Fe2GeTa in Fm-3m, #225 by r2SCAN → total magnetic moment per atom 0.25 Bohr magnetons per atom
CdI2-type VI2 in P-3m1 by GAM → total magnetic moment per atom 1.00 Bohr magnetons per atom
FeGaIrSc in F-43m, #216 by r2SCAN → total magnetic moment per atom 0.54 Bohr magnetons per atom
CoNi2Y3 in P4/mmm, #123 by r2SCAN → total magnetic moment per atom 0.19 Bohr magnetons per atom
AgCa2Ge4Mn3 in C222, #21 by PBEsol (remark: doubtful) → total magnetic moment per atom 0.41 Bohr magnetons per atom
CrCuO2 in Cmcm, #63, under 4.5 GPa pressure by AM05+U → total magnetic moment per atom 0.00 Bohr magnetons per atom
CoMn2Sn in F-43m, #216, ε = +2.4% along [111], all other strain components zero by revTPSS → total magnetic moment per atom 2.12 Bohr magnetons per atom [measured: unstrained CoMn2Sn (F-43m): saturation moment per atom 0.745 μB (polycrystal, 5 K, SQUID)]
Co5IrNi3 in P31m, #157 by AM05 → total magnetic moment per atom 1.10 Bohr magnetons per atom
BCo3Sc in Pm-3m, #221 by BEEF-vdW → total magnetic moment per atom 0.20 Bohr magnetons per atom
Co4Fe3Ge in P4/mmm, #123, under 8 GPa pressure by HLE17 → total magnetic moment per atom 1.89 Bohr magnetons per atom
F6MnZn in R-3, #148, using the ZnIrF6 cell parameters by HSE06 → total magnetic moment per atom 0.38 Bohr magnetons per atom [measured: unstrained F6MnZn (LiSbF6 type, R-3): saturation moment per atom 0.359 μB (4.2 K, magnetization vs 1/H)]
AlFeO4 in P21/c, #14, using the RuAlO4 cell parameters by PBEsol+SOC → total magnetic moment per atom 0.50 Bohr magnetons per atom
S4Se2TiV2 in P-3m1, #164, using the TiSn2S4Se2 cell parameters by vdW-DF-cx → total magnetic moment per atom 0.24 Bohr magnetons per atom
HfPtS6V in P3m1, #156, using the HfNbPtS6 cell parameters by PBEsol+SOC → total magnetic moment per atom 0.11 Bohr magnetons per atom
Ca4CuO6Zn in C2/m, #12 by PBEsol → total magnetic moment per atom 0.08 Bohr magnetons per atom
CrF6Ta in Fm-3m, #225 by mBEEF → total magnetic moment per atom 0.51 Bohr magnetons per atom